Simulation summary

Q: What does r²SCAN give for Co2TiAs (#225)?
A: The bulk modulus B is 177 GPa.

Q: What does r²SCAN give for NaSbO3 (Pm-3m)?
A: The bulk modulus B is 182 GPa.

Task: estimate the r²SCAN result for Ni4Si3 (#220).
Answer: bulk modulus B 152 GPa

Q: What does r²SCAN give for Nb2FeC (R-3m)?
A: The bulk modulus B is 174 GPa.

Q: What does r²SCAN give for Re2MnB2 (P-3m1)?
A: The bulk modulus B is 233 GPa.

Task: estimate the r²SCAN result for CoNi4Rh6Be4Al (P4/mmm).
Answer: bulk modulus B 219 GPa

Q: What does r²SCAN give for Hf2Ti6MnB18 (R-3m)?
A: The bulk modulus B is 246 GPa.

Task: estimate the r2SCAN+U result for Al3NiO5 (#10).
Answer: bulk modulus B 158 GPa

Q: What does r²SCAN give for AlScLa2O6 (#14)?
A: The bulk modulus B is 178 GPa.

Q: What does DFT-LDA give for Ti5W (C2/m)?
A: The bulk modulus B is 143 GPa.

Q: What does r²SCAN give for Be4Ni3Co (#229)?
A: The bulk modulus B is 205 GPa.

Q: What does r²SCAN give for RbOsB2O6 (#148)?
A: The bulk modulus B is 62 GPa.

Q: What does r2SCAN+U give for Li3Fe2O5 (Cc)?
A: The bulk modulus B is 117 GPa.

Task: estimate the r²SCAN result for Cd2NiO2(OH)2 (R-3m).
Answer: bulk modulus B 83 GPa

Task: estimate the r²SCAN result for Sr5V6O18 (Pmmm).
Answer: bulk modulus B 186 GPa

Task: estimate the r²SCAN result for L12 Pd3Mn (#221).
Answer: bulk modulus B 162 GPa

Task: estimate the r²SCAN result for Pd2Co6C (#123).
Answer: bulk modulus B 197 GPa

Q: What does r²SCAN give for L10-ordered IrMn?
A: The bulk modulus B is 225 GPa.

Q: What does r²SCAN give for FeHfGe (#189)?
A: The bulk modulus B is 146 GPa.

Q: What does r²SCAN give for KCs2As (#216)?
A: The bulk modulus B is 15 GPa.

Q: What does r²SCAN give for Rh2Mn2C (#123)?
A: The bulk modulus B is 190 GPa.

Task: estimate the r2SCAN+rVV10 result for Cs2CeF6 (C2/c).
Answer: bulk modulus B 40 GPa

Q: What does r2SCAN+U give for MnPb2O4 (#114)?
A: The bulk modulus B is 60 GPa.

Task: estimate the r²SCAN result for MnCo3GaAl (P3m1).
Answer: bulk modulus B 168 GPa

Task: estimate the r2SCAN+U result for CoF3 (C2/c).
Answer: bulk modulus B 31 GPa

In experiments on Ti3N4 (I-43d), the bulk modulus is 290 GPa (X-ray P-V equation of state in a diamond anvil cell).
Task: estimate the r²SCAN result for Th3P4-type Ti3N4 (I-43d).
Answer: bulk modulus B 148 GPa

Task: estimate the r2SCAN+U result for AlIn2ScFe2CoO10 (#160).
Answer: bulk modulus B 188 GPa

Q: What does r2SCAN+rVV10 give for Li2C2O4·8H2O (#2)?
A: The bulk modulus B is 28 GPa.

Q: What does r²SCAN give for Ga3Co2Mn3Hf4 (#12)?
A: The bulk modulus B is 116 GPa.

Q: What does r²SCAN give for NbTiGdCaO6 (#9)?
A: The bulk modulus B is 186 GPa.

Q: What does r2SCAN+rVV10 give for ZrSc3O5N (#24)?
A: The bulk modulus B is 192 GPa.

Q: What does r²SCAN give for NiFeMn3Si5 (#19)?
A: The bulk modulus B is 186 GPa.